DFT-HSE06 gives Mo$_{2}$Ag$_{2}$Cu (I4mm) a D(E) averaged from about 0.2 eV below to about 0.2 eV above E$_{F}$ of 0.553 states/eV per atom.
DFT (LDA) gives MoRu4Co (R3) (+0.8% biaxial strain in the (0001) plane) a D(E) averaged from about 0.2 eV below to about 0.2 eV above E$_{F}$ of 1.210 states/eV per atom.
DFT-PBEsol gives SiGe$_{4}$C (P3m1) (at 1.5 GPa) a D(E) averaged from about 0.2 eV below to about 0.2 eV above E$_{F}$ of 0.104 states/eV per atom.
rMS-RPBEl gives Rh3Pt (I4/mmm) a D(E) averaged from about 0.2 eV below to about 0.2 eV above E$_{F}$ of 1.380 states/eV per atom and an average Fermi velocity of 4.257 10⁵ m/s.
DFT-r2SCAN gives Mn$_{3}$Pt$_{2}$ (P4/mmm) (remark: not the ground state) a D(E) averaged from about 0.2 eV below to about 0.2 eV above E$_{F}$ of 0.355 states/eV per atom, a near-E$_{F}$ spin polarization of -33.16 % and a largest single-site spin moment (m$_{max}$) of 4.184 Bohr magnetons.
r2SCAN+rVV10+SOC gives LaAgSb (I4$_{1}$md) a D(E) averaged from about 0.2 eV below to about 0.2 eV above E$_{F}$ of 0.600 states/eV per atom.
DFT-PBEsol gives Cu$_{2}$Ga$_{3}$ (P-3m1) (on the lattice of Cu2Al3) a D(E) averaged from about 0.2 eV below to about 0.2 eV above E$_{F}$ of 0.362 states/eV per atom.
optB86b-vdW gives PbZn$_{2}$SeTe$_{2}$ (P3m1) a D(E) averaged from about 0.2 eV below to about 0.2 eV above E$_{F}$ of 0.185 states/eV per atom.
r2SCAN-L predicts that SrCu$_{2}$Sn$_{2}$ (C2/m) (+1% uniaxial strain along [001]) has a D(E) averaged from about 0.2 eV below to about 0.2 eV above E$_{F}$ of 0.392 states/eV per atom.
DFT-PBEsol gives Ta$_{4}$Nb$_{3}$Ti (P4/mmm) a D(E) averaged from about 0.2 eV below to about 0.2 eV above E$_{F}$ of 1.588 states/eV per atom, an isotropic shear modulus μ (Hill approximation) of 46.96 GPa, an E$_{VRH}$ of 129.8 GPa, an elastic stiffness constant C$_{11}$ of 252.5 GPa, an elastic stiffness constant C$_{12}$ of 149.8 GPa and an elastic stiffness constant C$_{13}$ of 151.0 GPa.
DFT-PBEsol gives SrMnCoP$_{2}$ (I-4m2) a D(E) averaged from about 0.2 eV below to about 0.2 eV above E$_{F}$ of 0.500 states/eV per atom, an isotropic shear modulus μ (Hill approximation) of 62.85 GPa, an E$_{VRH}$ of 154.7 GPa, an elastic stiffness constant C$_{11}$ of 233.7 GPa, an elastic stiffness constant C$_{12}$ of 70.08 GPa and an elastic stiffness constant C$_{13}$ of 63.42 GPa.
WC gives Ag$_{2}$In (Cmcm) (-1.5% biaxial strain in the (001) plane) a D(E) averaged from about 0.2 eV below to about 0.2 eV above E$_{F}$ of 0.290 states/eV per atom.
In the lab, Ni3Al (Pm-3m) shows an ordered moment of 0.075 μB (cubic Cu3Au type (L1_2), for Ni, magnetisation). MS0 predicts that γ′-Ni$_{3}$Al has a D(E) averaged from about 0.2 eV below to about 0.2 eV above E$_{F}$ of 0.375 states/eV per atom, an average Fermi velocity of 3.608 10⁵ m/s, a near-E$_{F}$ spin polarization of -49.41 % and a largest single-site spin moment (m$_{max}$) of 0.381 Bohr magnetons.
MS-B86bl gives MoFe$_{3}$Si$_{2}$ (P4/mmm) (+0.8% uniaxial strain along [001]) a D(E) averaged from about 0.2 eV below to about 0.2 eV above E$_{F}$ of 0.429 states/eV per atom, a strain energy E$_{s}$ of 0.816 meV/atom and a uniaxial tensile stress (negative in compression) of 2.882 GPa.
SCAN predicts that SnGe (P6$_{3}$mc) has a D(E) averaged from about 0.2 eV below to about 0.2 eV above E$_{F}$ of 0.030 states/eV per atom.
DFT-PBEsol gives Hf2WAl3 (R-3m) (+3% uniaxial strain along [0001]) a D(E) averaged from about 0.2 eV below to about 0.2 eV above E$_{F}$ of 0.660 states/eV per atom, a strain energy E$_{s}$ of 10.52 meV/atom and a uniaxial tensile stress (negative in compression) of 6.539 GPa.
DFT-r2SCAN predicts that Ni$_{2}$Ga$_{2}$Al (P-3m1) has a D(E) averaged from about 0.2 eV below to about 0.2 eV above E$_{F}$ of 0.244 states/eV per atom, an orientationally averaged unscreened plasma frequency of 5.587 eV, a bare in-plane plasma frequency ω$_{p}$,ab of 5.826 eV, a bare c-axis plasma frequency ω$_{p}$,c of 5.076 eV, a direction-averaged ρλ of 13.47 10⁻¹⁶ Ω m² and a ρ$_{0λ}$ within the basal plane of 12.42 10⁻¹⁶ Ω m².
LDA+SOC gives Sc3AuIn2Al3 (P-62m) a D(E) averaged from about 0.2 eV below to about 0.2 eV above E$_{F}$ of 0.458 states/eV per atom.
LDA (VWN) predicts that NbVPt2 (P4/mmm) has a D(E) averaged from about 0.2 eV below to about 0.2 eV above E$_{F}$ of 0.684 states/eV per atom and an average Fermi velocity of 4.708 10⁵ m/s.
DFT-HSE06 gives Pt$_{6}$CdAg$_{3}$ (Pm) (+0.75% biaxial strain in the (010) plane) a D(E) averaged from about 0.2 eV below to about 0.2 eV above E$_{F}$ of 0.417 states/eV per atom, a strain energy E$_{s}$ of 1.609 meV/atom and an average in-plane stress (tensile positive) of 2.349 GPa.
DFT-HSE06 gives ZrVSi (P4/nmm) (on the lattice of NbVSi) a D(E) averaged from about 0.2 eV below to about 0.2 eV above E$_{F}$ of 0.342 states/eV per atom.
LAK gives Ca$_{2}$AuCuP$_{2}$ (P-6m2) (+1% biaxial strain in the (10-10) plane, other dimensions held) a D(E) averaged from about 0.2 eV below to about 0.2 eV above E$_{F}$ of 0.142 states/eV per atom.
DFT-r2SCAN gives VAu$_{4}$ (I4/mmm) (+1.5% biaxial strain in the (001) plane) a D(E) averaged from about 0.2 eV below to about 0.2 eV above E$_{F}$ of 0.622 states/eV per atom, a strain energy E$_{s}$ of 2.689 meV/atom and an average in-plane stress (tensile positive) of 1.793 GPa.
DFT-PBEsol gives HfNbCr$_{4}$ (F-43m) a D(E) averaged from about 0.2 eV below to about 0.2 eV above E$_{F}$ of 0.632 states/eV per atom, an isotropic shear modulus μ (Hill approximation) of 82.00 GPa, an E$_{VRH}$ of 219.5 GPa, an elastic stiffness constant C$_{11}$ of 325.8 GPa, an elastic stiffness constant C$_{12}$ of 176.8 GPa and an elastic stiffness constant C$_{44}$ of 87.43 GPa.